Lattice constant a: theory against experiment

CaCu5-type LaCo5. Calculations give 4.928 Å with DFT (PBEsol), 5.137 Å with DFT (r2SCAN) and 5.036 Å with DFT (PBE). Experiment gives 5.108 Å (degassed, hydrogen removed) and 5.1 Å (CaCu5 type).

Bi2O3 (P-421c). Calculations give 7.77 Å with DFT (PBEsol), 7.889 Å with hybrid DFT (HSE06) and 7.851 Å with DFT (r2SCAN). Experiment gives 7.741 Å (β) and 7.739 Å (diffraction).

KSrCO3F (P-6m2). Calculations give 5.238 Å with DFT (PBEsol), 5.327 Å with DFT (PBE) and 5.252 Å with DFT (r2SCAN). In the lab it is 5.26 Å.

cubic Laves phase GdRh2. Calculations give 7.51 Å with PBE0, 7.394 Å with DFT-LDA, 7.46 Å with DFT (PBEsol), 7.523 Å with DFT (r2SCAN), 7.573 Å with DFT (PBE), 7.63 Å with rVV10, 7.508 Å with hybrid DFT (HSE06) and 7.511 Å with optB86b-vdW. Experiment gives 7.514 Å (MgCu2 type, Gd-rich sample) and 7.525 Å (MgCu2 type).

BaHfN2 (P4/nmm). Calculations give 4.107 Å with hybrid DFT (HSE06) and 4.132 Å with DFT (r2SCAN). Measurements give 4.128 Å (powder, diffraction).

BaBPO5 (P3221). Calculations give 7.125 Å with DFT (r2SCAN). Experiment gives 7.133 Å (diffraction) and 7.109 Å (diffraction).

Ir3Ge7-type Mo3Sb7. Calculations give 9.544 Å with hybrid DFT (HSE06), 9.481 Å with DFT-LDA, 9.662 Å with DFT (PBE), 9.616 Å with optB86b-vdW, 9.476 Å with HSEsol, 9.54 Å with DFT (PBEsol), 9.62 Å with DFT (r2SCAN) and 9.541 Å with PBE0. Experiment gives 9.591 Å (Ir3Ge7 type) and 9.568 Å (polycrystal, diffraction).

MgCo6P4 (P-6m2). Calculations give 6.563 Å with DFT (PBE), 6.496 Å with DFT (r2SCAN) and 6.484 Å with DFT (PBEsol). Measurements give 6.609 Å (diffraction).